- LaPt4Au(111) surface in F-43m, slab: large: RPBE adsorption energy of O by RPBE 0.69 eV
- alpha-Co(0001) surface in P63/mmc, slab: large: RPBE adsorption energy of N by RPBE -0.10 eV
- HgZn36Mn2PtTe40(010) surface in Pm: PET-MAD, on structures that it relaxed and DFT didn't (remark: on the HgZn2PtTe4 side of (010), next to Pt) energy of H2's fragments side by side by a learned potential, which relaxed the structures -0.06 eV
- BaHfSi3O9 in P-6c2: HSE calculated least direct gap 6.67 eV, calculated band gap with spin-orbit coupling 6.47 eV
- KHfAsSe in R3m: r²SCAN volume 26 Å³/atom
- molybdite (MoO3): HSE calculated band gap 4.2 eV [lab value: band gap 3.0 eV (orthorhombic layered)]
- RbMg2BiTe in Pnma: r2SCAN+rVV10 bulk modulus 25 GPa
- CaMgW2O8 in C2/m: HSE calculated band gap 6.0 eV